Calculated properties

Within DFT (PBE), orthorhombic CaCO3 (calcium carbonate) (space group Pnma) (+1.6% isotropic strain within the (001) plane) is found to have a volume of 13.0 Å^3/atom. Experimentally, unstrained CaCO3 (Pnma) has a volume of 11.35 Å³/atom (diffraction).

Within HSE06@PBE, rhombohedral Sn4S5Se3 (space group R3m) (-0.75% uniaxial deformation along [1-100]) is found to have a computed minimum direct band gap of 1.355 eV. When unstrained SnS1.25Se0.75 (alloy, P-3m1) is measured, the optical gap is 1.71 eV (300 K, piezoreflectance).

cubic SiC7 (space group P-43m) was studied in LAK, where its hole conductivity effective mass (directional harmonic mean) equals 0.393 m₀.

cubic Te (tellurium) (space group Pm-3m) (applied [110]–[001] shear of +1.5%) was studied in DFT (PBEsol) (remark: doubtful: the differences between the cells may be largely numerical noise or rounding), where its electronic density of states near the Fermi level (within about 0.2 eV) equals 0.575 states/eV per atom.

Within DFT (r2SCAN), monoclinic TiSiO4 (titanium orthosilicate) (space group P2_1/c) is found to have a volume of 9.1 Å^3/atom.

cubic gallium mononitride (+2.25% uniaxial deformation along [001]) was studied in DFT (PBE), where its static εr equals 11.2. Experiment gives unstrained GaN (zincblende, F-43m) a static permittivity of 9.3.

Within revPBE, orthorhombic Li2CuO2 (dilithium cuprate) (space group Immm) is found to have an electronic density of states near the Fermi level (within about 0.4 eV) of 0.113 states/eV per atom, a spin polarisation in the vicinity of the Fermi level of -3.81 % and a largest local spin magnetic moment μ_spin of 0.567 Bohr magnetons. Experimentally, it has an ordered moment of 0.963 μB (orthorhombic Immm, single crystal, for Cu, 2 K, single-crystal neutron diffraction).

rhombohedral CaAl2SnO6 (space group R32) (at 5 GPa) was studied in DFT (r2SCAN), where its lattice parameter a equals 5.165 Å, its lattice parameter c equals 12.63 Å, its ρ equals 5.268 g/cm3, its mean nearest-neighbour (NN) spacing equals 1.921 Å, its shortest center-to-vertex distance in the Ca coordination polyhedron equals 2.217 Å and its longest center-to-vertex distance in the Ca coordination polyhedron equals 2.217 Å.